compound	symmetry	method	volume [Å³ per atom]	experiment
intermetallic Hf₂FePt₉	P4/mmm	r2SCAN	15.6	-
palladium zinc gallium germanide (Pd₄Zn₂GaGe)	P4/mmm	r2SCAN	14.3	-
intermetallic TiRh₅In₄	P4/mmm	r2SCAN	16.1	-
C₅H₆Br₂N₂	Cmce	r²SCAN+rVV10	12.5	volume = 13.01 Å³/atom (293 K, diffraction)